First-principles data

HSE06 gives the Ru-Pt-Ga compound RuPtGa2 [P4/mmm, tetragonal] an incompressibility of 217 GPa. PBEsol gives Co2Pt2NiAl [P4mm] a heat of formation of -0.2 eV atom⁻¹. HSE06 gives Cs2PtCl2Br2 [Pmm2] (-1% biaxial strain in the (001) plane) (remark: without LO-TO splitting) a highest-frequency Γ mode without LO–TO splitting of 309 cm⁻¹. r²SCAN+SOC predicts that ZrNb2C2 [Immm] has a density of states N(E) averaged over approximately E_F ± 0.2 eV of 0.296 states/eV per atom. MACE-MPA-0+D3(BJ) (machine-learned potential) predicts that Cd2Zn3S4Se [I-4m2, tetragonal] has a VRH shear modulus G of 17.62 GPa, an isotropic Young's modulus in the Voigt–Reuss–Hill (VRH) scheme of 48.59 GPa, an elastic stiffness constant C11 of 105.0 GPa, an elastic stiffness constant C12 of 34.40 GPa, an elastic stiffness constant C13 of 59.23 GPa and an elastic stiffness constant C33 of 86.30 GPa. When CsGaS2 (C2/c) is measured, the volume is 30.83 Å³/atom (diffraction). r2SCAN gives CsGaS2 [C2] a V/N of 35 Å³/atom. In experiments on unstrained Ca3GeO (Imma), the band gap is 0.8 eV (powder, diffuse reflectance). WC predicts that Ca3GeO [Imma] (+0.75% biaxial strain in the (001) plane) (remark: doubtful: the gap is so narrow that the bands may be crossed or inverted) has a computed min. direct gap of 0.072 eV. LDA gives In2PAs [P2_1/m, monoclinic] a VRH shear modulus G of 30.42 GPa, an isotropic Young's modulus in the Voigt–Reuss–Hill (VRH) scheme of 78.18 GPa, an isotropic Poisson ratio (VRH) of 0.285, a hardness (Vickers, empirical estimate) of 4.594 GPa and a polycrystalline longitudinal elastic wave velocity v_l of 4.352 km s⁻¹. PET-OMat-S (machine-learned potential) gives ScZrNi4Al2 [P-6m2] a heat of formation of -0.6 eV atom⁻¹. PBEsol predicts that GaAl2BP4 [R3m, rhombohedral] (biaxially strained by -1.2% in the (0001) plane) has a strain energy of 3.271 meV atom⁻¹ and an average in-plane normal stress (+ tensile, − compressive) of -2.450 GPa. HSE06 predicts that LaRhGa6 [P4/mmm] has a V/N of 19 Å³/atom. optB88-vdW predicts that ScCu2Al [Fm-3m] has a V/N of 15 Å³/atom. CHGNet 0.3.0 (machine-learned potential) predicts that magnesium zinc sulfide (Mg2Zn3S5) [R3m, rhombohedral] (+2.25% [1-100]/[11-20] shear strain) has a strain energy of 0.555 meV atom⁻¹ and a shear component of the stress tensor of 0.389 GPa. r2SCAN predicts that barium hafnium oxide (Ba3Hf2O7) [I4/mmm, tetragonal] (biaxially strained by +0.75% in the (100) plane) has a strain energy of 1.590 meV atom⁻¹ and an average in-plane normal stress (+ tensile, − compressive) of 2.097 GPa. HSE06 predicts that VMo2Mn [F-43m] has a computed energy band gap of 0.0 eV. r²SCAN0 predicts that scandium gallium aluminum nitride (Sc2GaAl2N5) [R3m, rhombohedral] (keeping the Sc2InAl2N5 lattice) has a computed min. direct gap of 3.796 eV.